Simulation summary

Calculations on Ta5Cr4Ni in P4/mmm with PET-OMat-S (machine-learned potential) (remark: without LO-TO splitting) yield a highest phonon wavenumber at q = 0 (without LO–TO splitting) of 278 cm⁻¹.
Calculations on Be2Si2P3Bi in C2 with PET-OMAD-S (machine-learned potential) (remark: without LO-TO splitting) yield a highest phonon wavenumber at q = 0 (without LO–TO splitting) of 589 cm⁻¹.
Calculations on ordered Sn2CTe0.5Se0.5 in P-6m2 (at 6 GPa) with r²SCAN+SOC yield an average volume per atom of 19.1 Å³/atom.
With DFT (PBEsol), we obtain for Cs2PbZn2S4 in C2/m (-0.8% biaxial strain in the (001) plane) an E_onset (α = 10 μm⁻¹) of 2.991 eV, a reflectance R at λ = 589 nm of 23.65 %, a 589 nm refractive index of 2.893, a k at 589 nm of 0.018, a 193 nm refractive index of 1.986 and a k at 193 nm of 1.517.
With DFT-LDA, we obtain for Sc5PtAu4 in P4/mmm a near-Fermi-level density of states (DOS, window half-width ≈ 0.2 eV) of 0.788 states/eV per atom.
With HSE06 hybrid DFT, we obtain for ordered Sn0.2Si0.8 in I41/amd a bulk elastic modulus of 83 GPa.
With MS1, we obtain for L10 CoNi (started as P4/mmm) a near-Fermi-level density of states (DOS, window half-width ≈ 0.2 eV) of 0.673 states/eV per atom, an average electron speed at the Fermi level of 4.503 10⁵ m/s, a spin polarisation near the Fermi level of -57.37 % and a maximum local spin moment of 1.893 Bohr magnetons. When CoNi (alloy, Fm-3m) is measured, the ordered moment is 1.8 μB (for Co, neutron diffuse scattering).
With r2SCAN meta-GGA, we obtain for ordered Cd0.6Zn0.4Se0.4Te0.6 in R3m (+2.25% shear strain between [1-100] and [0001]) an electron effective mass m* of 0.10 mₑ.
With DFT (PBEsol), we obtain for Fe5PtPdNi in Imma an average volume per atom of 12.2 Å³/atom.
Calculations on Pb5Se5O in C2/m with r2SCAN meta-GGA yield a heat of formation of -0.51 eV per atom.
Calculations on CH3Cl in Cmc21 (at 1.5 GPa) with PET-OMAD-S+D3(BJ) (machine-learned potential) yield an average volume per atom of 9.6 Å³/atom.
With PET-OMat-S (machine-learned potential), we obtain for Zr4RuPd in P4/mmm a lowest ω_opt(Γ) (< 0 if imaginary) of 68.90 cm⁻¹.